Computed values

compound  space group  system  method  remark  formation energy [eV per atom]  experiment
epsilon-SnCu3  Pmmn, #59  -  DFT-r2SCAN  doubtful: it includes the strain energy of another functional's geometry  0.02  formation enthalpy = -32.8 kJ/mol, or -0.085 eV/atom (orthorhombic Cu3Ti type)
ordered Ta0.5Nb0.5As0.5P0.5  Imm2, #44  -  DFT-PBEsol  doubtful: it includes the strain energy of another functional's geometry  -0.84  -
LiCuHgI4  P222  -  SCAN  doubtful: it includes the strain energy of another functional's geometry  -0.72  -
ordered Hf0.75Zr0.25S1.25Se0.75  Pm, #6  -  PET-MAD-S 1.6+D3(BJ) (machine-learned potential)  -  -1.77  -
rock-salt sodium bromide  Fm-3m, #225  -  DFT-r2SCAN  doubtful: it includes the strain energy of another functional's geometry  -1.91  formation enthalpy = -86 kcal/mol (298 K)
A15 trimolybdenum silicide  -  -  DFT-PBEsol  doubtful: it includes the strain energy of another functional's geometry  -0.36  formation enthalpy = -117 kJ/mol (298 K)
ordered In0.5Sc0.25Al0.25N  Cm, #8  -  DFT-PBE  -  -0.62  -
Cd3Br4Cl2  P-1, #2  atomically thin sheet, 1-layer  PBEsol+D3  doubtful: it includes the strain energy of another functional's geometry  -1.06  -
In6SbP3As2  P3m1  -  DFT-PBE  -  -0.19  -
Al4NiIr2Ru  Pmmm, #47  -  PET-OMat-S (machine-learned potential)  -  -0.84  -
Th2S3-type dititanium trioxide  Pnma, #62  -  DFT-PBE  -  -2.89  Ti2O3 (R-3c): formation enthalpy = -1521 kJ/mol (298 K, Kubaschewski thermochemical tables)
L12 Ag3Mg  -  -  PET-OMat-S (machine-learned potential)  -  -0.17  -